DFT results

Compound	Space group	Case	Theory	Remark	Result	lab value
IrRu2TiO8	P2/m, monoclinic	[100] axis strained uniaxially by -0.8%	SevenNet-0 (machine-learned potential)	-	elastic strain energy 0.188 meV/atom; applied uniaxial stress (σ > 0 for tension) -0.699 GPa	-
rosiaite (PbSb2O6)	-	biaxial ε∥ = +1.6%, (10-10) plane	DFT-PBEsol	without LO-TO splitting	highest Γ-point phonon frequency 623 cm-1	-
ZrHfBr8	P2, monoclinic	-	optB88-vdW	doubtful	direction-averaged hole mass mh (harmonic mean) 1.283 mₑ	-
In2GaAlO6	P-6m2	-	PW91	-	calculated VBM–CBM gap 1.60 eV	-
Ti3Hf4C3N4	I4mm, tetragonal	same cell size and shape as Hf4Zr3C3N4	DFT-PBE	-	mean nearest-neighbour (NN) spacing 2.242 Å; average distance from the Ti site to its 6 nearest neighbors 2.294 Å	-
ZnHgSTe	R3m, rhombohedral	-	SevenNet-0 (machine-learned potential)	without LO-TO splitting	highest Γ-point phonon frequency 252 cm-1	-
GaTe	-	isolated sheet, under an in-plane biaxial strain of +1%	r2SCAN+rVV10	-	electron affinity χ 3.79 eV	-
HfPbO3	P4mm, tetragonal	-	mBJ	-	calculated VBM–CBM gap 3.31 eV	HfPbO3 (perovskite, Pbam): band gap = 3.4 eV (optical measurement)
Co2Fe2Ni	I4mm	-	MEAM (force field)	without LO-TO splitting	highest Γ-point phonon frequency 276 cm-1	-
ZnS	P3m1, trigonal	biaxial ε∥ = +1.2%, (0001) plane	Stillinger-Weber (force field)	-	volume 20.0 A^3/atom	unstrained ZnS (8-layer polytype, P63mc): volume = 19.71 Å³/atom (diffraction)
AlInAsP	P3m1, trigonal	-	hybrid DFT (HSE06)	-	calculated VBM–CBM gap 1.85 eV	-
MoWO6	P2_1, monoclinic	[010] axis strained uniaxially by +1.5%	DFT-PBEsol	doubtful	smallest first-neighbour distance of tungsten 1.773 Å; maximum first-shell bond length around tungsten 2.128 Å	-
GeSi2	Cm, monoclinic	+1.6% strain along [010], no Poisson relaxation	DFT-PBE	doubtful	average electron effective mass 0.25 mₑ	-
TaMg7	Fm-3m, cubic	-	DFT (r2SCAN)	doubtful	N(E) within ~0.2 eV of EF 0.335 states/eV per atom	-
Sn4Se5S3	Cm, monoclinic	[001] axis strained uniaxially by +3%	PBE+D3(BJ)	doubtful	average ε∞ 9.942; static refractive index n(0) averaged over directions 3.153	-
SnSrF4	P4/nmm, tetragonal	-	rev-vdW-DF2	-	calculated smallest direct gap 3.651 eV	-
NbTaSrBa3S9	P3m1, trigonal	-	DFT-PBEsol	-	calculated VBM–CBM gap 0.40 eV	-
Ni2Rb6O5	P4_2/mnm, tetragonal	-	PBE+U	-	magnetic moment 0.00 Bohr magnetons per atom	-
Hf3ZrSe8	P-1	-	PET-MAD-S 1.6+D3(BJ) (machine-learned potential)	-	E_form -1.56 eV atom⁻¹	-
Bi2SnP2I2	R3m, rhombohedral	at 1.5 GPa	PBE+D3(BJ)	-	volumetric strain -3.544 %	-
AlInN2	P3m1, trigonal	[0001] axis strained uniaxially by -3%	DFT-PBEsol	-	volume 12.7 A^3/atom	-
ZnSr2N2	I4/mmm, tetragonal	biaxial ε∥ = +2%, (001) plane	optB88-vdW	-	calculated VBM–CBM gap 0.78 eV	-
face-centered cubic Al	-	-	DFT-PBE	-	bulk modulus K 79 GPa	bulk modulus = 72.2 GPa (fcc, 298 K)
Ag3Sb	Pmm2, orthorhombic	biaxial ε∥ = -2%, (100) plane	DFT (r2SCAN)	-	maximum first-shell bond length around silver 3.298 Å; lattice strain perpendicular to the (100) planes 3.412 %	-
AlGaIn2S6	P-6m2, hexagonal	at 2 GPa	HSE06@PBE	-	calculated smallest direct gap 1.366 eV	-
VTi2HfS8	P2/m, monoclinic	-	DFT-PBE	doubtful: it includes the strain energy of another functional's geometry	E_form -1.09 eV atom⁻¹	-
MgTi	Pm-3m, cubic	-	DFT-PBEsol	without LO-TO splitting	highest Γ-point phonon frequency 299 cm-1	-
AlIn2P2Sb	Imm2, orthorhombic	-	WC	-	calculated smallest direct gap 0.312 eV	-
PbFCl-type CaFCl	-	biaxial ε∥ = +2.4%, (100) plane	DFT-PBE	-	c-axis lattice parameter 7.125 Å; density 2.867 g/cc; mean nearest-neighbour (NN) spacing 2.560 Å; smallest first-neighbour distance of fluorine 2.341 Å; maximum first-shell bond length around fluorine 2.418 Å; lattice strain perpendicular to the (100) planes -1.580 %	unstrained CaFCl (PbFCl type, P4/nmm): c = 6.809 Å
SiMoN2H4	Amm2	-	GLLB-SC	-	average electron effective mass 1.80 mₑ	-
Al3Sc2BN6	P3m1, trigonal	-	MACE-MPA-0 (machine-learned potential)	-	volume 11.2 A^3/atom	-
NiCoMo2P2	P-62m, hexagonal	biaxial ε∥ = +1%, (0001) plane	DFT-PBE	-	calculated VBM–CBM gap 0.00 eV	-